DFT results

crystal & space group & system & theory & result & expt. \\
\hline
monoclinic HgAu2Se2 & C2/m, No. 12 & - & HSE06+D3 & net magnetization 0.00 μB per atom & - \\
triclinic RaLaCoMnO6 & P-1, No. 2 & - & r2SCAN+U & ΔE_f -2.48 eV per atom & - \\
trigonal Fe2Cl7 & P-31m, No. 162 & - & r2SCAN+rVV10 & net magnetization 1.00 μB per atom & - \\
orthorhombic PdPtS2 & Pmmm, No. 47 & - & rev-vdW-DF2 & net magnetization 0.00 μB per atom & - \\
orthorhombic K2Li4Te3 & Pnma, No. 62 & - & r²SCAN & calculated E_g^dir 3.17 eV & - \\
monoclinic Ag3CuF6 & P2_1/c, No. 14 & - & r2SCAN+rVV10 & ρ 6.35 g/cc; formation energy with respect to competing phases -15 meV per atom; cohesive energy 3.35 eV per atom & - \\
monoclinic Pb5S2I6 & C2/m, No. 12 & - & HSE06 & calculated bandgap 2.45 eV & optical gap 2.0 eV (single crystal, 298 K, approximate value, reflectance) \\
rock-salt scandium arsenide & - & - & GGA-PBE & calculated bandgap 0.00 eV & band gap 0 eV (metallic, no gap) \\
trigonal manganese tribromide & P-31m, No. 162 & - & r2SCAN+rVV10 & volume 27.0 Å³/atom & - \\
monoclinic NaTiF5 & P2_1/c, No. 14 & - & r2SCAN+rVV10 & calculated bandgap 4.99 eV & - \\
tetragonal Eu2Y2ON3 & P4/mmm, No. 123 & - & r²SCAN & maximum atomic magnetic moment μ_max 6.33 Bohr magnetons; magnetization 1.24 T; abs((N_↑ − N_↓)/(N_↑ + N_↓)) at E_F 99 %; ferromagnetic stabilization energy relative to the lowest competing magnetic order 9 meV per magnetic atom & - \\
orthorhombic LiCoGeO4 & Imma, No. 74 & - & r2SCAN+U & calculated bandgap 3.07 eV & - \\
orthorhombic LiZnAl3P4 & Fmm2, No. 42 & - & r2SCANh & net magnetization 0.00 μB per atom & - \\
triclinic tin thiohypodiphosphate & P1, No. 1 & - & r2SCAN+rVV10 & volume 24.4 Å³/atom & Sn2P2S6 (P21/c): volume 22.66 Å³/atom (diffraction) \\
tetragonal CuGaI4 & I-4, No. 82 & - & r²SCAN & ρ 4.69 g/cc; formation energy with respect to competing phases -32 meV per atom; cohesive energy 2.44 eV per atom & - \\
tetragonal NpRu2Si2 & I4/mmm, No. 139 & - & r²SCAN & maximum atomic magnetic moment μ_max 3.61 Bohr magnetons; magnetization 0.00 T; abs((N_↑ − N_↓)/(N_↑ + N_↓)) at E_F 0.0 %; ferromagnetic stabilization energy relative to the lowest competing magnetic order -95 meV per magnetic atom & ordered moment 1.5 μB (for Np) \\
rhombohedral calcium chloride & R-3m, No. 166 & - & r²SCAN & net magnetization 0.00 μB per atom & - \\
Na5CrBr8 & Cmmm & - & r2SCAN+rVV10 & ρ 3.44 g/cc; formation energy with respect to competing phases 22 meV per atom; cohesive energy 3.09 eV per atom & - \\
tetragonal BaCuSeF & P4/nmm, No. 129 & - & r2SCAN+rVV10 & ρ 6.19 g/cc; formation energy with respect to competing phases -31 meV per atom; cohesive energy 4.76 eV per atom & - \\
PbLu2TiO6 & P21/m & - & HSE06 & calculated E_g^dir 3.82 eV & - \\
berlinite (aluminium phosphate) & - & - & r²SCAN & volume 12.9 Å³/atom & volume 12.88 Å³/atom (298 K, diffraction) \\
tetragonal LiMnAs & P4/nmm, No. 129 & - & r²SCAN & ρ 4.17 g/cc; cohesive energy 3.27 eV per atom & density 4.02 g/cm³ (LiMnP type, measured density) \\
monoclinic K4La7Cl25 & P2_1/m, No. 11 & - & r²SCAN & ρ 3.46 g/cc; formation energy with respect to competing phases 2 meV per atom; cohesive energy 4.45 eV per atom & - \\
tetragonal vanadium antimonate & I4_1md, No. 109 & start: HSE06 & spin-polarised G₀W₀@HSE06 & energy of the lowest unoccupied d state relative to the CBM (G0W0 on HSE06) 1.14 eV & - \\